formula & symmetry & system & experiment & theory & remark & result \\
\hline
Cs₂NiRhS₄ & P2/m & 3 + 3 superlattice & - & GGA-PBEsol & - & net magnetic moment 0.1 μB per atom \\
InBi & P21/m & 2 + 2 superlattice & InBi (P4/nmm): volume 29.88 Å³/atom (diffraction) & GGA-PBEsol & - & volume 29 Å³ per atom \\
Co₃Ir₂Ni₃ & Pmn2₁ & 2 + 2 superlattice & - & SevenNet-0 (machine-learned potential) & - & bulk modulus 189 GPa \\
Ir₅Ta & C2/m & - & - & AM05+SOC & - & density of states within about 0.4 eV of the Fermi level 0.836 states/eV per atom \\
Ni2AlSi2 & P-3m1 & - & - & SevenNet-l3i5 (machine-learned potential) & - & formation energy -0.5 eV per atom \\
CLaNbSi₂V & P4/mmm & 1 + 1 superlattice & - & r²SCAN & - & volume 17 Å³ per atom \\
Al₃AsGa₃N₃P₂ & P1 & 2 + 2 superlattice & - & WC & - & computed band gap 0.0 eV \\
CrFeIrPt & Pmm2 & 1 + 1 superlattice & - & r²SCAN & not the ground state & density 14.55 g/cm³; mean distance to the nearest neighbour 2.639 Å; lattice constant a 4.424 Å; lattice constant b 5.606 Å; lattice constant c 4.555 Å; mean distance from Ir to its 12 nearest neighbours 2.711 Å \\